Simulation summary

Formula	Symmetry	Case	Theory	Remark	Result	lab value
tetragonal RuAl	P4mm	-	DFT (PBEsol)	-	volume 13.4 Å3/atom	RuAl (Pm-3m): volume 13.39 Å³/atom (diffraction)
WSSe	P-3m1	-1.6% biaxial strain in the (0001) plane	HSE06+D3(BJ)	-	calculated band gap E_g 1.43 eV	WSSe (P3m1): optical gap 1.9 eV (film, 1 layer, 0 K, photoluminescence)
monoclinic ordered BeZnS1.5Se0.5	Pm	-	DFT (PBEsol)	without LO-TO splitting	ω_max(Γ) 544 cm^-1	-
monoclinic SiGeC3	Cm	-	hybrid DFT (HSE06)	-	volume 10.2 Å3/atom	-
tetragonal Sc2RuNi	P4/mmm	pressurized to 10 GPa	AM05	-	electronic DOS in a window of about ±0.2 eV centered on the Fermi energy 0.403 states/eV per atom	-
trigonal Ti3V3C4Si2	P3m1	at the lattice parameters of Ti3Ta3C4Si2	DFT (r2SCAN)	-	electron-phonon resistivity at 300 K 42.4 μΩ-cm	-
tetragonal ordered Ir2PdIn2.5Ga0.5	I4/mmm	-	DFT (PBEsol)	-	formation energy -0.25 eV/atom	-
TiNbAs	P4/nmm	on the lattice of ScNbAs	DFT (r2SCAN)	-	electronic DOS in a window of about ±0.2 eV centered on the Fermi energy 0.723 states/eV per atom; directionally averaged bare plasma frequency 3.607 eV; Drude plasma frequency for light polarized in the basal plane 3.981 eV; ħω_p,c 2.708 eV; ρ × λ (directional average) 15.16 10⁻¹⁶ Ω m²; resistivity–mean free path product in the basal plane 13.57 10⁻¹⁶ Ω m²	-